{"compound": "hexagonal Hf4C2SiGe", "space_group": "P-6m2", "method": "HSE06", "density of states within about 0.2 eV of the Fermi level [states/eV per atom]": 0.273}
{"compound": "rhombohedral HfTiN2", "space_group": "R-3m", "method": "optB88-vdW", "density of states within about 0.2 eV of the Fermi level [states/eV per atom]": 0.405, "mean Fermi velocity [10⁵ m/s]": 6.206}
{"compound": "tetragonal V3Cu2", "space_group": "I4/mmm", "method": "PBEsol", "density of states within about 0.2 eV of the Fermi level [states/eV per atom]": 0.725, "shear modulus (Hill average) [GPa]": 73.48, "Young's modulus (Hill average) [GPa]": 195.4, "elastic constant C11 [GPa]": 269.4, "elastic constant C12 [GPa]": 168.5, "elastic constant C13 [GPa]": 134.6}
{"compound": "ZrNi2Si2", "space_group": "I4/mmm", "method": "r2SCAN", "density of states within about 0.2 eV of the Fermi level [states/eV per atom]": 0.548}
{"compound": "Zr2ZnAl", "space_group": "Amm2", "system": "(010) surface, 5.0 Å film", "method": "r²SCAN+rVV10+SOC", "density of states within about 0.2 eV of the Fermi level [states/eV per atom]": 1.159}
{"compound": "AuIn4Sb", "space_group": "R-3m", "system": "(11-20) surface, 4.6 Å film", "method": "HSE06", "remark": "doubtful", "density of states within about 0.2 eV of the Fermi level [states/eV per atom]": 0.358}
{"compound": "ScAu8Ga2", "space_group": "C2/m", "system": "(001) surface, 6.5 Å film", "method": "HISS", "density of states within about 0.2 eV of the Fermi level [states/eV per atom]": 0.292}
{"compound": "Hf2ZrIn3", "system": "(010) surface slab, thickness ≈ 13 Å, indexed as {110} in the underlying tetragonal cell, Ga substituted for the outermost In", "method": "PBEsol", "density of states within about 0.2 eV of the Fermi level [states/eV per atom]": 0.691}
{"compound": "Cu7Zn2", "system": "(10-10) surface slab, approximately 12 Å thick", "method": "PBEsol", "density of states within about 0.2 eV of the Fermi level [states/eV per atom]": 0.361}
{"compound": "γ′-trinickel aluminide", "method": "vdW-DF2", "density of states within about 0.2 eV of the Fermi level [states/eV per atom]": 0.906, "mean Fermi velocity [10⁵ m/s]": 2.431, "spin polarisation near the Fermi level [%]": -35.14, "largest spin moment on one atom [μB]": 0.232, "observed": "ordered moment 0.075 μB (cubic Cu3Au type (L1_2), for Ni, magnetisation)"}
{"compound": "CaCo4As2", "space_group": "P42/mnm", "system": "(100) surface, 14.4 Å film", "method": "PBEsol", "density of states within about 0.2 eV of the Fermi level [states/eV per atom]": 1.051, "spin polarisation near the Fermi level [%]": -11.12, "largest spin moment on one atom [μB]": 1.358}
{"compound": "orthorhombic LaY4P5", "space_group": "Immm", "method": "optB88-vdW", "density of states within about 0.2 eV of the Fermi level [states/eV per atom]": 0.102}
{"compound": "monoclinic NbV6Mo2 (001)", "space_group": "C2/m", "system": "t_film = 8.7 Å", "method": "r²SCAN+D3(BJ)-ATM+SOC", "density of states within about 0.2 eV of the Fermi level [states/eV per atom]": 1.310}
{"compound": "Mg5Pd4In4", "space_group": "I4/m", "system": "(110) surface, 8.6 Å film", "method": "vdW-DF2", "remark": "doubtful", "density of states within about 0.2 eV of the Fermi level [states/eV per atom]": 0.373}
{"compound": "orthorhombic CaPdAs2 (001)", "space_group": "Cmcm", "system": "t_film = 4.6 Å", "method": "HSE06", "density of states within about 0.2 eV of the Fermi level [states/eV per atom]": 0.382}
{"compound": "trigonal Y3PSe2 (10-10)", "space_group": "P-3m1", "system": "t_film = 13.8 Å", "method": "r²SCAN+D3(BJ)", "density of states within about 0.2 eV of the Fermi level [states/eV per atom]": 0.385}
{"compound": "tetragonal TiNbO4 (110)", "space_group": "I41md", "system": "t_film = 7.1 Å", "method": "r2SCAN", "density of states within about 0.2 eV of the Fermi level [states/eV per atom]": 0.267}
{"compound": "monoclinic Sc5GeS5 (100)", "space_group": "C2/m", "system": "t_film = 11.0 Å", "method": "LDA", "density of states within about 0.2 eV of the Fermi level [states/eV per atom]": 0.387}
{"compound": "hexagonal Ti3Nb3GeSi2", "space_group": "P-62m", "method": "rev-vdW-DF2", "density of states within about 0.2 eV of the Fermi level [states/eV per atom]": 0.834}
{"compound": "Ir3PtAl4", "space_group": "P4/mmm", "system": "(110) surface, 6.2 Å film", "method": "MS-PBEl", "density of states within about 0.2 eV of the Fermi level [states/eV per atom]": 0.627}
{"compound": "MgTaIr2", "space_group": "P4/mmm", "method": "optB86b-vdW", "density of states within about 0.2 eV of the Fermi level [states/eV per atom]": 0.582, "mean Fermi velocity [10⁵ m/s]": 5.599}
{"compound": "inverse Heusler Fe2CoAl (110)", "system": "t_film = 6.0 Å", "method": "HSE06", "density of states within about 0.2 eV of the Fermi level [states/eV per atom]": 0.262, "spin polarisation near the Fermi level [%]": 10.68, "largest spin moment on one atom [μB]": 3.152}
{"compound": "tetragonal AuCuIn (001)", "space_group": "I4/mmm", "system": "t_film = 13.6 Å", "method": "HSE06", "density of states within about 0.2 eV of the Fermi level [states/eV per atom]": 0.279}
{"compound": "Fe3Pt2Ni", "space_group": "P4/mmm", "system": "(110) surface, 3.7 Å film", "method": "r2SCAN", "density of states within about 0.2 eV of the Fermi level [states/eV per atom]": 0.769, "largest spin moment on one atom [μB]": 3.386}
{"compound": "cubic IrRhZnSi (110)", "space_group": "F-43m", "system": "t_film = 4.2 Å", "method": "LDA", "remark": "doubtful", "density of states within about 0.2 eV of the Fermi level [states/eV per atom]": 0.585}
{"compound": "AuAg4", "system": "(10-11) surface slab, around 10 Å thick, {733} surface in the parent cubic setting", "method": "WC", "density of states within about 0.2 eV of the Fermi level [states/eV per atom]": 0.248}
{"compound": "trigonal Rh2Co (10-10)", "space_group": "P-3m1", "system": "t_film = 4.6 Å", "method": "PBEsol", "density of states within about 0.2 eV of the Fermi level [states/eV per atom]": 1.774, "spin polarisation near the Fermi level [%]": -18.85, "largest spin moment on one atom [μB]": 1.932}
{"compound": "MgSnP", "system": "(10-11) surface slab, film thickness ~8 Å, plane indexed on the ordered lattice, Pb replacing the outermost Sn atoms", "method": "LDA", "density of states within about 0.2 eV of the Fermi level [states/eV per atom]": 0.498}
{"compound": "rhombohedral Sc3Zr2N4", "space_group": "R-3m", "method": "HSE06", "density of states within about 0.2 eV of the Fermi level [states/eV per atom]": 0.252}
{"compound": "tetragonal MgAg2Cu (100)", "space_group": "I-4m2", "system": "t_film = 9.8 Å", "method": "r2SCAN", "density of states within about 0.2 eV of the Fermi level [states/eV per atom]": 0.347}
{"compound": "LaAuGaAl2", "system": "(100) surface slab, thickness ≈ 9 Å, indexed as {100} in the underlying tetragonal cell, In substituted for the outermost Al", "method": "HSE12s", "density of states within about 0.2 eV of the Fermi level [states/eV per atom]": 0.423}
{"compound": "Ta2NbP", "system": "(010) surface slab, film thickness ~14 Å, plane indexed on the ordered lattice, V replacing the outermost Nb atoms", "method": "HSE06", "density of states within about 0.2 eV of the Fermi level [states/eV per atom]": 0.569}